{"compound": "inverse spinel magnesium orthotitanate", "space_group": "Imma, orthorhombic", "system": "under biaxial strain of -1.5% in the (010) plane", "method": "DFT-PBEsol", "remark": "doubtful", "electron band mass [mₑ]": 1.52}
{"compound": "Bi₂GeO₅", "space_group": "Cmc2₁, orthorhombic", "system": "under biaxial strain of -2% in the (100) plane", "method": "DFT-r2SCAN", "mean atomic volume [Å³ per atom]": 14.3, "expt.": "unstrained Bi2GeO5 (Cmc21): volume 14.46 Å³/atom (diffraction)"}
{"compound": "Hf2Co3Ni4", "space_group": "C2/m", "system": "-0.8% biaxial strain in the (010) plane", "method": "DFT-PBEsol", "mean density of states in a window of roughly ±0.2 eV centred on EF [states/eV per atom]": 0.921, "spin polarisation in the vicinity of the Fermi level [%]": -21.01, "largest atomic spin magnetic moment [Bohr magnetons]": 0.889, "strain-induced change in total energy [meV per atom]": 1.777, "average in-plane normal stress (+ tensile, − compressive) [GPa]": -2.843}
{"compound": "Ba₂TaO₄", "space_group": "I4/mmm, tetragonal", "method": "DFT (LDA)", "mean density of states in a window of roughly ±0.2 eV centred on EF [states/eV per atom]": 0.310}
{"compound": "PdPtSe₂O₆", "space_group": "P1̄, triclinic", "system": "[001] axis strained uniaxially by -3%", "method": "DFT-HSE06", "calculated minimum direct energy gap [eV]": 2.782}
{"compound": "K₂AlF₆", "space_group": "P3̄m1, trigonal", "method": "SevenNet-0 (machine-learned potential)", "formation energy [eV per atom]": -2.86}
{"compound": "Rb₂ZnGeSe₄", "space_group": "I4̄2m, tetragonal", "method": "BEEF-vdW", "mean atomic volume [Å³ per atom]": 30.5}
{"compound": "MnAu4Mg3", "space_group": "I4/mmm", "method": "LDA (VWN)", "calculated Eg [eV]": 0.00}
{"compound": "Pd₃Ga", "space_group": "Pm3̄m, cubic", "method": "PET-MAD-S 1.6 (machine-learned potential)", "mean atomic volume [Å³ per atom]": 14.6}
{"compound": "Fr2ZnCdAs2", "space_group": "P-6m2", "system": "+0.5% biaxial strain in the (0001) plane", "method": "SG4", "mean atomic volume [Å³ per atom]": 33.2}
{"compound": "C₂H₆Hg₂O₆S₂", "space_group": "C2/c, monoclinic", "system": "at a pressure of 3 GPa", "method": "rVV10", "mean atomic volume [Å³ per atom]": 11.4}
{"compound": "GaSb₃S₃Te₃", "space_group": "Pm, monoclinic", "system": "[010] axis strained uniaxially by -1%", "method": "r²SCAN+D3(BJ)", "reflectivity R(λ = 589 nm) [%]": 53.78, "refractive index at 589 nm": 4.628, "imaginary part of the refractive index at 589 nm": 2.894, "refractive index at 193 nm": 1.195, "imaginary part of the refractive index at 193 nm": 1.710}
{"compound": "CsCrS₂O₈", "space_group": "P3̄, trigonal", "method": "OFR2", "net magnetization [Bohr magnetons per atom]": 0.25, "expt.": "saturation moment per atom 0.25 μB (powder, 1.8 K, magnetisation against field)"}
{"compound": "FeCoPBr", "space_group": "Pmm2, orthorhombic", "method": "DFT (LDA)", "calculated Eg [eV]": 0.00}
{"compound": "CdCuTiSe₄", "space_group": "I4̄, tetragonal", "method": "DFT-r2SCAN", "ρ [g cm⁻³]": 4.902, "⟨dNN⟩ [Å]": 2.436, "a-axis lattice constant [Å]": 5.626, "cell parameter along the c axis [Å]": 11.55, "⟨dNN⟩ (Cu site, 4-fold coordination) [Å]": 2.406}
{"compound": "L12 FePd₃", "system": "at a pressure of 7.5 GPa", "method": "DFT-r2SCAN", "a-axis lattice constant [Å]": 3.813, "ρ [g cm⁻³]": 11.23, "⟨dNN⟩ [Å]": 2.696, "shortest bond length from Pd to its first coordination sphere [Å]": 2.696, "longest Pd–neighbour distance in the first coordination sphere [Å]": 2.696, "volume change [%]": -3.580, "expt.": "FePd3 (L1_2, Pm-3m) at ambient pressure: a = 3.848 Å"}
{"compound": "C₁₀H₂₄Cu₂N₄O₈", "space_group": "P1̄, triclinic", "system": "at a pressure of 2 GPa", "method": "MVS", "remark": "not the ground state", "largest atomic spin magnetic moment [Bohr magnetons]": 0.002}
{"compound": "Ac₄SiGeI₄", "space_group": "P2/m, monoclinic", "system": "+2.4% equibiaxial strain in (001), other strain components zero", "method": "B1WC", "calculated Eg [eV]": 1.12}
{"compound": "CaLa₂CoBi", "space_group": "Imma, orthorhombic", "system": "under biaxial strain of -1% in the (001) plane", "method": "DFT-PBEsol", "mean atomic volume [Å³ per atom]": 27.9}
{"compound": "Fe6Co", "space_group": "R-3m", "method": "rVV10", "remark": "without LO-TO splitting", "highest Γ-point phonon frequency [cm⁻¹]": 295}
{"compound": "Sn₄H₈N₂S₂", "space_group": "C2/c, monoclinic", "method": "DFT (LDA)", "remark": "doubtful: it includes the strain energy of another functional's geometry", "formation energy [eV per atom]": 0.12}
{"compound": "Y₂Ni₆AlTl₃", "space_group": "C2/m, monoclinic", "system": "under biaxial strain of +1% in the (100) plane", "method": "DFT-r2SCAN", "longest Tl–neighbour distance in the first coordination sphere [Å]": 2.878, "perpendicular strain ε⊥ along the (100) normal [%]": -1.239}
{"compound": "GaAl4As5", "space_group": "I-4m2", "system": "-1% uniaxial strain along [110]", "method": "PET-OMAD-S (machine-learned potential)", "strain-induced change in total energy [meV per atom]": 0.436, "stress along the uniaxial loading direction (positive for tension) [GPa]": -0.620}
{"compound": "Zr2Se3Te", "space_group": "C2/m", "method": "HSE06+D3", "calculated Eg [eV]": 0.42}